Calculated properties

Formula & Space group & System & Theory & Remark & Result & experiment \\
\hline
ScSeF & P63mc & - & r²SCAN & without LO-TO splitting & highest zone-center phonon frequency 374 cm-1 & - \\
LiCa₂AgCl₆ & R3 & under an applied pressure of 1 GPa & HSEsol & - & calculated smallest direct gap 5.171 eV; median energy of the optical transitions 10.66 eV & - \\
PbZn2O3 & Immm & - & DD-RSH-CAM+SOC & - & calculated band gap 3.0 eV & - \\
rock-salt SnSe & Fm-3m & at 2 GPa & PET-OMAD-S (machine-learned potential) & - & volume 25 Å³/atom & SnSe (Fm-3m) at ambient pressure: volume 27.27 Å³/atom (diffraction) \\